DFT results

| Formula | Symmetry | Case | lab value | Theory | Remark | Result |
|---|---|---|---|---|---|---|
| monoclinic SnSi7C8 | Pm | - | - | PBEsol | - | harmonic mean of the directional hole effective masses 0.656 m0 |
| rhombohedral InAlSb2 | R-3m | - | - | PBE | - | mean atomic volume 27 Å3/atom |
| monoclinic Na3BN2 | P21/c | +1.6% equibiaxial strain in (100) | - | revTPSS | - | harmonic mean of the directional hole effective masses 3.676 m0 |
| Ge8S3Se5 | P2/m | - | - | PBE | doubtful: it includes the strain energy of another functional's geometry | ΔEf -0.2 eV atom⁻¹ |
| PdCd | P-6m2 | - | PdCd (P4/mmm): volume 16.64 Å³/atom (diffraction) | PBEsol | - | mean atomic volume 17 Å3/atom |
| CdI2 | - | two-dimensional structure | - | HSE06@PBE | - | calculated smallest valence-to-conduction band gap at the same k-point 3.564 eV |
| cubic NaTaO3 | Pm-3m | [110]–[001] shear strain: +1.5% | - | vdW-DF-C09 | - | conduction-band effective mass 0.39 m0 |
| orthorhombic Si4GeSn3 | Cmm2 | -0.8% equibiaxial strain in (001) | - | rev-vdW-DF2 | - | calculated band gap 0.0 eV |
| orthorhombic PbSi2Ge3 | C222 | - | - | PBE | - | mean atomic volume 25 Å3/atom |
| orthorhombic Ta3NbO10 | Amm2 | - | - | LDA | doubtful: it includes the strain energy of another functional's geometry | ΔEf -3.0 eV atom⁻¹ |
| PdCuSn8 | C222 | - | - | PBE | - | a-axis lattice constant 6.497 Å; b lattice parameter 11.83 Å; length of lattice vector c 6.453 Å; density 7.496 g/cm3; mean nearest-neighbour distance 2.811 Å; shortest center-to-vertex distance in the Cu coordination polyhedron 2.797 Å |
| monoclinic YSc4InN6 | Cm | - | - | r²SCAN | - | ΔEf -1.8 eV atom⁻¹ |
| orthorhombic TaMo3 | Cmmm | - | - | r²SCAN | - | mean atomic volume 16 Å3/atom |
| trigonal GeSi3C3Sn | P3m1 | +1% equibiaxial strain in (0001) | - | rev-vdW-DF2 | - | a-axis lattice constant 3.250 Å; length of lattice vector c 25.36 Å; density 4.462 g/cm3; mean nearest-neighbour distance 2.007 Å; shortest center-to-vertex distance in the Sn coordination polyhedron 2.057 Å; longest center-to-vertex distance in the Sn coordination polyhedron 2.274 Å |
| rhombohedral Rb2Co3HfF12 | R-3m | - | - | PBE+U | - | mean atomic volume 17 Å3/atom |
| cubic Al3Fe | Pm-3m | -1.2% equibiaxial strain in (110) | - | PET-OMAD-S (machine-learned potential) | - | elastic strain energy 3.069 meV atom⁻¹; half-trace of the in-plane stress tensor (compression negative) -3.090 GPa |
| Mg3Cd2O5 | I4/mmm | -1.2% biaxial strain in the (100) plane | - | vdW-DF-cx | - | elastic strain energy 2.880 meV atom⁻¹; half-trace of the in-plane stress tensor (compression negative) -3.406 GPa |
| Cu2AuAl | Fm-3m | - | - | PBEsol | - | lowest zone-center optical phonon frequency (negative if imaginary) 154.1 cm-1 |
| Mo2ReS6 | P3m1 | +1.5% biaxial strain in the (0001) plane | - | PBE+D3(BJ) | - | magnetization M 0.1 Bohr magnetons per atom |
| trigonal HgZn2S3 | P3m1 | +1% equibiaxial strain in (0001) | - | PBEsol | - | harmonic mean of the directional hole effective masses 0.298 m0; elastic strain energy 1.335 meV atom⁻¹; half-trace of the in-plane stress tensor (compression negative) 1.135 GPa |
| wurtzite GaSb | P63mc | +0.5% biaxial strain in the (0001) plane | unstrained GaSb (zinc blende, F-43m): density 5.65 g/cm³ | PBEsol | - | a-axis lattice constant 4.329 Å; length of lattice vector c 7.088 Å; density 5.528 g/cm3; mean nearest-neighbour distance 2.652 Å; shortest center-to-vertex distance in the Ga coordination polyhedron 2.652 Å; longest center-to-vertex distance in the Ga coordination polyhedron 2.657 Å |
| AgCuAl6 | P4/mmm | - | - | EAM (force field) | - | elastic stiffness constant C44 43.40 GPa |
| tetragonal Ag3Al5 | P4/mmm | +3% equibiaxial strain in (001) | - | WC | - | average DOS within approximately ±0.2 eV of the Fermi level 0.349 states/eV per atom |
| orthorhombic PbSnSbCl | Amm2 | - | - | PET-OMAD-S (machine-learned potential) | - | ΔEf -0.2 eV atom⁻¹ |
| rhombohedral Sn2Ge5Si | R3m | - | - | LDA | - | ΔEf 0.1 eV atom⁻¹ |
| Na3TaNb2O9 | Amm2 | - | - | PBEsol | - | calculated band gap 2.1 eV |
| monoclinic Sn2GeSi3N8 | Pm | - | - | SevenNet-l3i5 (machine-learned potential) | - | lowest zone-center optical phonon frequency (negative if imaginary) 79.61 cm-1 |
| Y2Al5BN8 | P3m1 | at 3 GPa | - | PBE | - | mean atomic volume 12 Å3/atom |
| hexagonal ZnTe | P6422 | +1.5% equibiaxial strain in (0001) | unstrained ZnTe (F-43m): density 5.636 g/cm³ (300 K) | PBEsol | - | a-axis lattice constant 4.330 Å; length of lattice vector c 9.451 Å; density 6.265 g/cm3; mean nearest-neighbour distance 2.677 Å; shortest center-to-vertex distance in the Te coordination polyhedron 2.677 Å; longest center-to-vertex distance in the Te coordination polyhedron 2.677 Å |
| trigonal Ga2AlP3 | P3m1 | uniaxial [1-100] strain of -1.2% | - | PBEsol | - | a-axis lattice constant 3.827 Å; length of lattice vector c 9.464 Å; density 3.560 g/cm3; mean nearest-neighbour distance 2.350 Å; shortest center-to-vertex distance in the Ga coordination polyhedron 2.348 Å; longest center-to-vertex distance in the Ga coordination polyhedron 2.362 Å |
| rhombohedral YSc2In2N5 | R-3m | - | - | PBE | - | conduction-band effective mass 0.59 m0 |
| rhombohedral Sc3GaO6 | R3 | - | - | SevenNet-l3i5 (machine-learned potential) | - | mean atomic volume 11 Å3/atom |